First-principles data

Within DFT-r2SCAN, Be4 Li1 Pd1 in #216 is found to have a compression modulus of 119 GPa.

Within r²SCAN+rVV10, YBi3Te6 in R-3m is found to have a compression modulus of 28 GPa.

Within r²SCAN+U, rutile-type chromium(IV) oxide is found to have a compression modulus of 244 GPa. Experimentally, it has a bulk modulus of 235 GPa (powder, high-pressure X-ray diffraction).

Al4 Cu3 O12 Sm1 in #204 was studied in r²SCAN+U, where its compression modulus equals 231 GPa.

Within DFT-r2SCAN, Mn2 N1 Ru4 in #164 is found to have a compression modulus of 237 GPa.

Within DFT-r2SCAN, Li2Zr4N5 in P-3m1 is found to have a compression modulus of 194 GPa.

Within r²SCAN+U, Cu3 Ga1 O6 Sc2 in #193 is found to have a compression modulus of 153 GPa.

LiPt4InBi3 in P-6m2 was studied in DFT-r2SCAN, where its compression modulus equals 114 GPa.

As4 Cd1 Mg1 in #22 was studied in r²SCAN+rVV10, where its compression modulus equals 46 GPa.

As4 Bi4 O11 S1 in #1 was studied in r²SCAN+D4, where its compression modulus equals 31 GPa.

Within DFT-r2SCAN, C1 Ca1 N2 Nb2 in #166 is found to have a compression modulus of 237 GPa.

Within DFT-r2SCAN, Ga3O4 in C2/m is found to have a compression modulus of 103 GPa.

Within DFT-r2SCAN, Ge1 O5 Te1 in #2 is found to have a compression modulus of 67 GPa.

Within DFT-r2SCAN, Pd3B in Pnma is found to have a compression modulus of 192 GPa.

Within DFT-r2SCAN, Ag1 As1 In2 S2 in #36 is found to have a compression modulus of 56 GPa.

Pd1 Pt1 S2 in #47 was studied in DFT-r2SCAN, where its compression modulus equals 125 GPa.